DFT results

Compound; Space group; System; Method; Remark; Result; experiment
tetragonal Zr2Ti3VC6; P4/mmm; -; PET-MAD-S 1.6 (machine-learned potential); -; "shear modulus (Hill average) 164.6 GPa; Young's modulus (Hill average) 397.5 GPa; elastic constant C11 447.1 GPa; elastic constant C12 146.5 GPa; elastic constant C13 89.41 GPa; elastic constant C33 492.5 GPa"; -
tetragonal Cd4SnTe5; I4/mmm; -; optB86b-vdW; -; density of states within about 0.2 eV of the Fermi level 0.326 states/eV per atom; -
tetragonal Nb8Au; I4/mmm; -; PET-OMat-S (machine-learned potential); -; bulk modulus 175 GPa; -
cubic Nb2VMo; Fm-3m; -; AM05; -; volume 15.7 Å³/atom; -
tetragonal In2SnTe; I-42d; -; PBE0; doubtful: the gap is so narrow that the bands may be crossed or inverted; theoretical smallest direct gap 0.112 eV; -
monoclinic Cd3Hg2Se4Te; Cm; -; DFT-PBEsol; -; volume 29.5 Å³/atom; -
monoclinic NbTeS; P2/m; -; DFT (LDA); doubtful: it includes the strain energy of another functional's geometry; energy of mixing from NbTe2 and NbS2 in the P-3m1 structure -10.47 meV/atom; -
orthorhombic ZnNiO2; Pmmm; -; optB88-vdW; -; largest spin moment on one atom 1.298 μB; -
tetragonal MoRh2Al; P4/mmm; -; DFT-PBEsol; -; formation energy -0.62 eV/atom; -
tetragonal Ca2Y4Pt5Au; I4/mmm; -; PET-MAD-S 1.6 (machine-learned potential); -; "shear modulus (Hill average) 34.03 GPa; Young's modulus (Hill average) 88.37 GPa; highest zone-centre vibration of the computed cell 205.3 cm⁻¹; energy of mixing from CaY2Au3 and CaY2Pt3 in the P4/mmm structure 4.967 meV/atom; Poisson's ratio (Hill average) 0.298; longitudinal speed of sound in a polycrystal 3.393 km/s"; -
rhombohedral Ga3BP4; R3m; uniaxial [0001] strain of +1%; PET-MAD-S 1.6 (machine-learned potential); -; "energy relative to the unstrained cell 1.150 meV/atom; uniaxial stress, positive in tension 2.043 GPa"; -
SrCaNCl; P63mc; -; evGW@r²SCAN; -; theoretical smallest direct gap 4.063 eV; -
orthorhombic ScGaAlN3; Imm2; at 7.5 GPa; DFT (r2SCAN); -; "lowest optical phonon at the zone centre (negative if imaginary) 180.3 cm⁻¹; mean lattice thermal conductivity at 300 K 11.19 W/(m K); mean lattice thermal conductivity at 300 K with a single isotope of each element 11.22 W/(m K)"; -
orthorhombic In3GaAlSb5; Imm2; -; DFT-PBEsol; -; elastic Debye temperature 217.3 K; -
cubic Cs2HgGeCl6; Fm-3m; -; hybrid DFT (HSE06); -; theoretical band gap 1.41 eV; -
tetragonal GaB4P4Sb; I-4; -; DD-r²SCANH; -; theoretical smallest direct gap 2.385 eV; -
trigonal AlGa3P4; P3m1; -; DFT-PBEsol; -; lowest optical phonon at the zone centre (negative if imaginary) 63.15 cm⁻¹; -
Cd2BeSeTe2; P3m1; -; PET-OMAD-S (machine-learned potential); without LO-TO splitting; highest zone-center phonon frequency 506 cm-1; -
tetragonal Hf4C3N; P4/mmm; -; PET-MAD-S 1.6 (machine-learned potential); without LO-TO splitting; highest zone-center phonon frequency 600 cm-1; -
cubic Ba2AuP; Fm-3m; -; DFT (r2SCAN); -; "lattice constant a 7.882 Å; density 6.819 g/cm³; mean distance to the nearest neighbour 3.413 Å; shortest distance from Ba to its first shell of neighbours 3.413 Å; longest distance from Ba to its first shell of neighbours 3.413 Å"; -
orthorhombic Rb2PdS2; Immm; -; DFT (r2SCAN); without LO-TO splitting; highest zone-center phonon frequency 316 cm-1; -
AgBC4N4; P-43m; -1% uniaxial strain along [001]; DFT (r2SCAN); -; volume 18.9 Å³/atom; -
Cu2ZnHfSe4; I-42m; -; B3PW91; -; theoretical band gap 2.28 eV; -
monoclinic Cu2Tl2STe3; C2; -; mBEEF; -; density of states within about 0.2 eV of the Fermi level 0.091 states/eV per atom; -
tetragonal AuSn2In; P4/mmm; -; DFT-PBEsol; without LO-TO splitting; highest zone-center phonon frequency 128 cm-1; -
cubic barium aluminum tantalate; Fm-3m; -; DFT-PBEsol; -; volume 12.5 Å³/atom; -
zincblende SiGe; -; uniaxial [110] strain of +2.25%; DFT-PBEsol; without LO-TO splitting; highest zone-center phonon frequency 405 cm-1; Si0.5Ge0.5 (diamond-type random alloy, Fd-3m): highest zone-centre phonon = 490 cm⁻¹ (film, 300 K, Raman scattering)
rhombohedral SiGe3; R3m; +3% isotropic strain within the (0001) plane; hybrid DFT (HSE06); -; volume 23.3 Å³/atom; -
monoclinic Bi2STeSe; P2/m; -; DFT (LDA); -; formation energy -0.33 eV/atom; -
AuIn2Ag2Sb; R-3m; -; optPBE-vdW; -; density of states within about 0.2 eV of the Fermi level 0.402 states/eV per atom; -
Be4ZrTi; Immm; -0.5% biaxial strain in the (001) plane; DFT (r2SCAN); -; "density of states within about 0.2 eV of the Fermi level 0.494 states/eV per atom; energy relative to the unstrained cell 0.546 meV/atom; mean in-plane stress, positive in tension -1.472 GPa"; -
monoclinic Sc2S2O6ClF; Pm; -; DFT-PBEsol; -; formation energy -2.30 eV/atom; -